Computed values

Task: estimate the HSE06@PBE result for a neutral Se-on-S antisite (next to 3 Cd and 1 Zn) in CdZn$_{3}$S$_{3}$Se (#156) (+3% biaxial strain in the (0001) plane of the ordered structure, 32-atom supercell).
Answer: calculated largest spacing between adjacent energy levels near the Fermi level 2.333 eV and calculated E$_{gap}$ (HOMO-LUMO) 2.333 eV

Q: What does DFT-PBE give for antiperovskite Sr3PbO (Pm-3m)?
A: The lattice parameter a is 5.203 Å.
Experiment gives it a = 5.15 Å (antiperovskite).

Q: What does DFT-PBE give for the (0001) surface of trigonal Te (21.9 Å slab)?
A: The average nearest-neighbor distance is 2.868 Å, the extent of the slab's atomic coordinates along the surface normal is 18.85 Å and the minimum interatomic distance is 2.772 Å.

Q: What does DFT-PBEsol give for Ni$_{2}$TlS$_{2}$ (#139)?
A: The lattice parameter a is 3.717 Å, the unit-cell parameter c is 12.54 Å, the crystallographic density D$_{x}$ is 7.396 g/cm3, the average nearest-neighbor distance is 2.426 Å and the minimum interatomic distance is 2.218 Å.
In experiments on it, a = 3.792 Å (X-ray diffraction).

Q: What does DFT-PBEsol give for InGaSb2 (P3m1)?
A: The lattice parameter a is 4.472 Å and the unit-cell parameter c is 21.91 Å.

Task: estimate the PW91 result for Ga$_{2}$CS (#160) (remark: doubtful).
Answer: electron effective mass 0.32 m₀

Task: estimate the DFT-PBEsol result for the (100) surface of Y$_{2}$AlSnGe$_{2}$ (#12) (20.8 Å slab).
Answer: DOS near E$_{F}$ (about ±0.2 eV) 0.445 states/eV per atom

Q: What does PW91 give for rock salt MgO?
A: The cell volume per atom is 10 Å³ per atom.
In experiments on it, the volume is 9.33 Å³/atom (298 K, diffraction).

Task: estimate the PW91 result for Sr$_{3}$Ca$_{3}$Au$_{2}$Hg$_{2}$ (#38).
Answer: calculated band gap 0.0 eV

Task: estimate the rVV10 result for a Hg atom occupying a Sb lattice site in ScGeSbTe$_{4}$ (#160) (1-in-4 replacement).
Answer: DOS near E$_{F}$ (about ±0.4 eV) 0.173 states/eV per atom

Task: estimate the DFT (LDA) result for an ultrathin sheet of CrOBr (#59) (1-layer).
Answer: CBM depth below vacuum 4.9 eV

Q: What does r²SCAN+D3(BJ) give for TaNbSeSTe2 (P3m1)?
A: The DOS near E$_{F}$ (about ±0.4 eV) is 0.699 states/eV per atom.

Task: estimate the DFT-r2SCAN result for the (100) surface of CdBiS2Br (C2/m) (19.9 Å film).
Answer: average nearest-neighbor distance 2.618 Å, extent of the slab's atomic coordinates along the surface normal 17.96 Å and minimum interatomic distance 2.493 Å

Task: estimate the DFT-PBE result for the (001) surface of bcc Nb (16.5 Å slab).
Answer: surface formation energy 2.3 J m-2
Measurements on Nb (Im-3m) find a mean surface energy of 2.1 J/m² (high temperature, near melting point).

Q: What does PET-OMAD-S (machine-learned potential) give for Zr$_{3}$CP (#161)?
A: The bulk modulus K is 147 GPa.

Task: estimate the rigid-ion Morse (force field) result for MnZnO$_{2}$ (#187) (remark: not the ground state).
Answer: cell volume per atom 12 Å³ per atom